Si4GeC2Sn (space group No. 6), Pm order with 71% unlike pairs by PBEsol -> a-axis length 6.014 Å, lattice constant b 3.395 Å, c-axis lattice parameter 6.354 Å, theoretical density 4.194 g/cm3, avg. NN distance rNN 1.971 Å
Ti3NbN4 (space group P4/mmm), +2.4% uniaxial strain along [110] by r2SCAN -> mean atomic volume 10 Å^3/atom
CdSnSSe (space group No. 38), at 6 GPa by PBEsol -> mean atomic volume 21 Å^3/atom
Sr3HfMoO7 (space group No. 107) by r2SCAN (remark: doubtful) -> maximum local spin moment 1.391 μB
YGa2AlN4 (space group Pm), +0.8% uniaxial strain along [100] by PBEsol -> d_max from N to its first coordination shell 2.283 Å, average strain perpendicular to the loading direction -0.231 %
α-Ta2C, +2.4% biaxial strain in the (0001) plane by LDA -> mean atomic volume 14 Å^3/atom; vs measured: unstrained Ta2C (P-3m1): volume 13.77 Å³/atom (293 K, diffraction)
WRu2 (space group No. 164) by LDA -> mean atomic volume 14 Å^3/atom
Cu2ZnSnS4 (space group No. 121) by r2SCAN -> a-axis length 5.403 Å, c-axis lattice parameter 10.85 Å, theoretical density 4.606 g/cm3, avg. NN distance rNN 2.320 Å, shortest S–neighbor distance in the first coordination shell 2.296 Å, d_max from S to its first coordination shell 2.438 Å; vs measured: a = 5.434, c = 10.856 Å (single crystal, single-crystal diffraction), density 4.54 g/cm³ (kesterite, powder, measured density, not X-ray, direct density measurement)
Ge2TeSe (space group No. 26) by HSE06 -> calculated energy band gap 0.9 eV
MgInAlO4 (space group No. 160) by r2SCAN -> min. optical phonon freq. at Γ (imag. as negative) 124.2 cm-1
spinel Y2CdS4 (space group Fd-3m), at 1 GPa by MACE-MPA-0+D3(BJ) (machine-learned potential) -> mean atomic volume 25 Å^3/atom
CoMnVS4 (space group Imma) by MACE-MPA-0 (machine-learned potential) -> mean atomic volume 16 Å^3/atom
ScTaO4 (space group No. 14) by HSE06 -> calculated energy band gap 5.2 eV
GeSiO4 (space group No. 14) by HSE06@PBE -> calculated energy band gap 5.0 eV
YLuO3 (space group No. 156), on the lattice of LaLuO3 by WC -> calculated min. direct gap 3.724 eV
Pb2SnTiO6 (space group No. 123) by r2SCAN (remark: doubtful: it includes the strain energy of another functional's geometry) -> E_f -2.1 eV per atom